Computed values

Q: What does r²SCAN give for CrSi (P21/c)?
A: The average volume per atom is 11.7 Å³/atom.
In experiments on CrSi (P213), the volume is 12.33 Å³/atom (diffraction).

Q: What does PET-MAD-S 1.6 (machine-learned potential) give for CuAgAl$_{2}$Te$_{4}$ (Aem2)?
A: The average volume per atom is 29.2 Å³/atom.

Task: estimate the GGA-PBEsol result for HgZn$_{2}$Cd$_{2}$STe$_{4}$ (P1).
Answer: average volume per atom 29.4 Å³/atom

Q: What does GGA-PBEsol give for BaMnOsO6 (P312) (-1.5% biaxial strain in the (0001) plane) (remark: doubtful)?
A: The average volume per atom is 13.9 Å³/atom.

Task: estimate the GGA-PBEsol result for As$_{2}$Ir$_{2}$O$_{7}$ (Fd$\bar{3}$m).
Answer: average volume per atom 11.0 Å³/atom

Task: estimate the PET-OMAD-S (machine-learned potential) result for Cd$_{3}$Be$_{2}$Se$_{5}$ (Imm2).
Answer: average volume per atom 23.0 Å³/atom

Task: estimate the TM result for AlB2-type chromium diboride.
Answer: average volume per atom 7.6 Å³/atom
As measured, it has a volume of 7.82 Å³/atom (diffraction).

Task: estimate the PET-OMat-S (machine-learned potential) result for NpAlGa (P6/mmm) (P6/mmm ordered phase, 40% dissimilar pairs).
Answer: average volume per atom 19.0 Å³/atom

Q: What does GGA-PBEsol give for Sr2La2NiW2O12 (R-3m) (at 5 GPa)?
A: The average volume per atom is 11.9 Å³/atom.

Q: What does LDA give for C$_{14}$H$_{20}$CuF$_{12}$N$_{2}$O$_{2}$ (P2/c)?
A: The average volume per atom is 8.9 Å³/atom.
In experiments on it, the volume is 10.31 Å³/atom (295 K, diffraction).

Q: What does r²SCAN give for URhGa5 (P4/mmm) (+2.4% uniaxial strain along [100])?
A: The average volume per atom is 17.9 Å³/atom.

Task: estimate the HSE06+D3 result for C4H6O2S2 (P-1) (at 4.5 GPa).
Answer: average volume per atom 8.8 Å³/atom
In experiments on C4H6O2S2 (P-1) at ambient pressure, the volume is 10.92 Å³/atom (153 K, diffraction).

Q: What does PET-OMAD-S (machine-learned potential) give for Pb$_{4}$Sn$_{3}$S$_{7}$ (Imm2)?
A: The average volume per atom is 24.8 Å³/atom.

Task: estimate the rev-vdW-DF2 result for Ta2HfS2Se4 (P3m1).
Answer: average volume per atom 22.6 Å³/atom

Q: What does r2SCAN+SOC give for Ir$_{8}$Li$_{3}$MgGe$_{4}$ (I4/mmm)?
A: The average volume per atom is 13.3 Å³/atom.

Q: What does GGA-PBEsol give for orthorhombic nickel germanide?
A: The average volume per atom is 13.1 Å³/atom.
Experiment gives NiGe (Pnma) a volume of 13.40 Å³/atom (diffraction).

Q: What does PBEsol+D3(BJ) give for beta-acetonitrile (MeCN) (external pressure of 3 GPa)?
A: The average volume per atom is 7.7 Å³/atom.
Measurements on C2H3N (Cmc21) at ambient pressure find a volume of 10.74 Å³/atom (206 K, diffraction).

Task: estimate the r²SCAN result for V$_{4}$CrSi$_{3}$ (I4/mcm).
Answer: average volume per atom 12.6 Å³/atom

Q: What does GGA-PBEsol give for half-Heusler ZrIrAs (F$\bar{4}$3m)?
A: The average volume per atom is 18.8 Å³/atom.

Q: What does GGA-PBEsol give for Ta$_{3}$TiC$_{2}$Si$_{2}$ (P3m1)?
A: The average volume per atom is 13.3 Å³/atom.

Task: estimate the rev-vdW-DF2 result for GeSiC$_{2}$ (R3m).
Answer: average volume per atom 11.7 Å³/atom

Q: What does r²SCAN give for SrPtSn (P2$_{1}$3)?
A: The average volume per atom is 28.5 Å³/atom.
In the lab, SrPtSn (Pnma) shows a volume of 23.97 Å³/atom (diffraction).

Q: What does r²SCAN give for Ta$_{5}$V$_{2}$ (R$\bar{3}$m)?
A: The average volume per atom is 16.8 Å³/atom.

Q: What does r²SCAN give for HfTi$_{3}$SiC$_{2}$ (Cmcm)?
A: The average volume per atom is 13.4 Å³/atom.

Task: estimate the r²SCAN result for In$_{5}$P$_{4}$Sb (I$\bar{4}$m2) (under uniaxial strain of +0.75% in the [001] direction).
Answer: average volume per atom 27.5 Å³/atom

Q: What does GGA-PBEsol give for Ti$_{3}$Co$_{7}$ (C2/m)?
A: The average volume per atom is 11.3 Å³/atom.

Q: What does HSE give for Fe$_{4}$Pt$_{3}$Pd (Pmmm)?
A: The average volume per atom is 14.2 Å³/atom.

Q: What does PET-OMAD-S (machine-learned potential) give for Ru$_{2}$PtPdNi$_{4}$ (Pmm2) ((010) plane strained biaxially by -2%)?
A: The average volume per atom is 12.1 Å³/atom.

Q: What does rSCAN give for Ca$_{2}$HfO$_{4}$ (I4/mmm)?
A: The average volume per atom is 14.0 Å³/atom.

Q: What does PET-MAD-S 1.6+D3(BJ) (machine-learned potential) give for C$_{4}$H$_{6}$Cl$_{10}$Ge$_{4}$ (P$\bar{1}$)?
A: The average volume per atom is 19.3 Å³/atom.

Task: estimate the PET-OMat-S (machine-learned potential) result for ZnNbVO$_{6}$ (Cm) (under uniaxial strain of -1% in the [100] direction).
Answer: average volume per atom 12.2 Å³/atom

Task: estimate the PET-OMAD-S+D3(BJ) (machine-learned potential) result for C16H6N4O4 (P21) (at 3 GPa).
Answer: average volume per atom 9.0 Å³/atom
Experimentally, C16H6N4O4 (P21) at ambient pressure has a volume of 10.83 Å³/atom (100 K, diffraction).